Measurements on SrCl2 (Fm-3m) at ambient pressure find a volume of 28.23 Å³/atom (diffraction). GGA-PBEsol gives cubic strontium dichloride (P = 4.5 GPa) a volume of 25.1 Å³/atom.

In experiments on W (Im-3m), the volume is 15.85 Å³/atom (298 K, diffraction). GGA-PBEsol predicts that wolfram has a volume of 15.7 Å³/atom.

Experiment gives Cd (P63/mmc) a volume of 21.59 Å³/atom (diffraction). GGA-PBEsol gives hcp elemental cadmium (P6<sub>3</sub>/mmc, No. 194) a volume of 20.9 Å³/atom.

As measured, KZnF3 (Pm-3m) at ambient pressure has a volume of 13.29 Å³/atom (diffraction). r²SCAN predicts that perovskite potassium zinc trifluoride (P = 6 GPa) has a volume of 12.5 Å³/atom.